Computed values

We ran r2SCAN+rVV10 on Cd2SrSb2 (P-3m1, #164) and found that its V/N is 30.2 Å^3/atom. Measurements on Cd2SrSb2 (P-3m1) find a volume of 30.04 Å³/atom (diffraction). We ran r2SCAN on ordered Hf0.1875Zr0.8125 (Amm2, #38) and found that its hafnium 5d density of states at the Fermi energy per eV per hafnium atom is 0.53 and its zirconium 4d density of states at the Fermi energy per eV per zirconium atom is 0.67. When NpHg3Se2Cl6 (C2/m, #12) is calculated with r2SCAN+U, the Np local moment is 2.87 μ_B. We ran r2SCAN+rVV10 on HoLa2Tl3S6 (C2/m, #12) and found that its effective mass of holes along c* is 0.26 mₑ, its hole eff. mass (a direction) is 0.60 mₑ and its hole eff. mass (b direction) is 0.61 mₑ. We ran r2SCAN on SrNi2Si2 (Cmcm) and found that its volume-normalised absorption cross-section of a small spherical particle in water over 400–700 nm is 22 μm²/μm³ and its volume-normalised absorption cross-section of a small spherical particle in water over 700–1350 nm is 8.0 μm²/μm³. We ran r2SCAN+rVV10 on Ti2ZrTe4 (C2/m, #12) and found that its Te 5p orbital occupancy per atom is 4.5 and its Te 5p-band center vs. EF (occupied states) is -3.68 eV. We ran r2SCAN on ZnIr2Ca2Ge3 (Cm, #8) and found that its electronic density of states N(EF) with SO coupling is 0.41 per eV per atom. When Ga5AuLa (P4/mmm, #123) is calculated with r2SCAN, the Ga 4s orbital occupancy per atom is 1.2, the Ga 4s-band center vs. EF (occupied states) is -6.04 eV, the Ga 4p orbital occupancy per atom is 1.8 and the Ga 4p-band center vs. EF (occupied states) is -3.39 eV. When ZrMgSe2 (P63/mmc, #194) is calculated with r2SCAN shifted to the HSE06 gap, the refractive index extrapolated to infinite wavelength is 3.62, the electronic part of the relative permittivity (εel) is 13.1, the refractive index n (λ = 589 nm) is 3.23, the long-wavelength birefringence is 0.819, the birefringence at 589 nm is 0.365 and the direct absorption edge (α = 1 μm⁻¹) is 1.36 eV. When LiIr5Be6 (Immm) is calculated with r2SCAN, the spectral reflectance R(λ) at 450 nm is 52 %, the spectral reflectance R(λ) at 550 nm is 50 %, the spectral reflectance R(λ) at 633 nm is 51 % and the spectral reflectance R(λ) at 650 nm is 52 %. When Pt4ZrHf2Sb4 (I-42m, #121) is calculated with r2SCAN, the basal-plane hole effective mass is 0.42 mₑ and the hole mass parallel to the c-axis is 1.9 mₑ. When AlMg16Ba2 (R3m, #160) is calculated with r2SCAN, the ρλ along the worst axis is 29.5 ×10⁻¹⁶ Ω m².